Simulation summary

compound, space group, system, method, remark, average volume per atom [Å3/atom], measured
ordered Si0.5Ge0.5, #8, P = 0.5 GPa, Tersoff (force field), -, 21.2, -
ordered GaP0.5As0.5, #156, -, PET-OMat-S+D3(BJ) (machine-learned potential), -, 21.5, -
HfN, P63/mmc, +2.4% uniaxial strain along [0001], MACE-MPA-0 (machine-learned potential), -, 11.8, unstrained HfN (Fm-3m): volume 11.53 Å³/atom (diffraction)
TaVO5, #10, -, PET-MAD-S 1.6 (machine-learned potential), doubtful: it relaxed to a cell whose proportions differ from the given one's by over 8%, 15.6, TaVO5 (Pnma): volume 16.19 Å³/atom (diffraction)
SnSi3CGe3, #8, -, r2SCAN meta-GGA, -, 19.4, -
ordered In0.75Ga0.25P, #215, -, DFT (PBEsol), -, 24.0, -
ordered Ta0.5Nb0.5N, #156, -, PET-MAD-S 1.6 (machine-learned potential), -, 13.0, -
matlockite-type BaFCl, #129, -, PET-MAD-S 1.6 (machine-learned potential), -, 23.5, volume 23.25 Å³/atom (diffraction)
Sr2FeOsO6, #123, "P4/mmm-type order, 33% pairs of dissimilar atoms", PET-OMat-S (machine-learned potential), -, 12.5, -
hexagonal Y2O3, #164, -, r2SCAN meta-GGA, -, 13.5, Y2O3 (Ia-3): volume 14.87 Å³/atom (diffraction)
Ga2AlAs3, Imm2, +1% biaxial strain in the (001) plane, DFT (PBEsol), -, 23.0, -
LiCo3C, #221, -, PET-OMat-S (machine-learned potential), -, 10.3, -
TiVC2, #74, -, DFT (PBE), -, 9.6, -
monoclinic HfO2, -, -, DFT (PBEsol), -, 11.3, volume 11.53 Å³/atom (diffraction)
ordered Ga0.5Al0.5P0.875As0.125, #156, uniaxial strain ∥ [0001]: -1%, GFN1-xTB (tight binding), -, 21.9, -
AuBiS2, #156, P = 6 GPa, DFT-LDA, -, 22.6, -
TaWSi4, #12, under biaxial strain of +1.2% in the (010) plane, CHGNet 0.3.0 (machine-learned potential), -, 14.3, -
MoPb2, #180, -, PET-OMat-S (machine-learned potential), -, 22.5, -
FeCo3, #164, "P-3m1-type order, 25% pairs of dissimilar atoms", MACE-MPA-0 (machine-learned potential), -, 11.3, -
K3ScF2Cl4, I4/mmm, -, DFT (PBE), -, 37.3, -
ordered MoSe1.25Te0.75, #156, under biaxial strain of +3.6% in the (0001) plane, PBE+D3(BJ), -, 22.4, -
TaMo, #221, -, PET-OMat-S (machine-learned potential), -, 16.8, -
ordered Mg0.75Zn0.25O, #123, -, DFT (PBE), -, 9.8, -
InNbO4, #44, -, SevenNet-0+D3(BJ) (machine-learned potential), -, 21.1, InNbO4 (P2/c): volume 11.96 Å³/atom (diffraction)
B2 LuAu, Pm-3m, -, r2SCAN meta-GGA, -, 21.5, volume 21.35 Å³/atom (diffraction)
W3MoS2Te6, Pm, at 1 GPa, PBE+D3(BJ), -, 22.5, -
413 MAX phase Ti4AlN3, -, uniaxial strain ∥ [0001]: -1.5%, DFT (PBEsol), -, 11.0, unstrained Ti4AlN3 (P63/mmc): volume 11.33 Å³/atom (diffraction)
YSc4N5, #12, -, DFT-LDA, -, 11.6, -
Li4Co3NiO8, R-3m, -, DFT-LDA, -, 7.7, -
Sc3InN4, C2/m, C2/m order with 42% unlike pairs, PET-MAD-S 1.6+D3(BJ) (machine-learned potential), -, 11.5, -
C14 TaCr2, -, P = 5 GPa, SevenNet-l3i5 (machine-learned potential), -, 13.6, TaCr2 (P63/mmc) at ambient pressure: volume 14.11 Å³/atom (diffraction)
Sm3Cr4Ge2Si2, Immm, -, DFT (PBE), -, 18.9, -